Computed values

* rock-salt lead monoselenide, (110) slab, 4.4 Å slab: rSCAN theoretical band gap 1.81 eV [expt.: bulk PbSe (Fm-3m): band gap = 0.26 eV (295 K, optical absorption edge)]
* rutile rhodium(IV) oxide, (001) slab, 9.3 Å slab: GGA-PBE theoretical band gap 0.00 eV
* InAlN2 (P3m1), (11-20) surface, 6.6 Å film: HSE06@PBE theoretical band gap 2.17 eV [expt.: Al0.5In0.5N (alloy, wurtzite, P63mc): optical gap = 2.56 eV (film, sputtered on sapphire, degenerate n-type 10^20-10^21 cm-3, Burstein-Moss shifted)]
* GaAl2InSe6 (Cm), free-standing 2D crystal, 1L nanosheet: HSE06@PBE theoretical band gap 1.04 eV
* orthorhombic tridymite (silicon(IV) oxide) (C2221), (110) slab, 4.4 Å slab: GGA-PBE theoretical band gap 5.88 eV [expt.: SiO2 (P3221): optical gap = 8.5 eV (the onset of absorption, not the exciton's peak, at 80 K, by optical absorption, on a single crystal)]
* caesium iodide (CsI), (001)-cut slab, thickness ~8 Å, Rb replacing the outermost Cs atoms: HSE03 theoretical band gap 4.56 eV
* 1T-hafnium(IV) sulfide (P-3m1), free-standing 2D crystal, thickness of 2 layers: HSE06 theoretical band gap 1.96 eV [expt.: bulk HfS2 (1T octahedral layered, P-3m1): band gap = 1.96 eV]
* indium monoiodide (InI), (010)-cut slab, ≈12-Å-thick layer: HSE06@PBE theoretical band gap 1.80 eV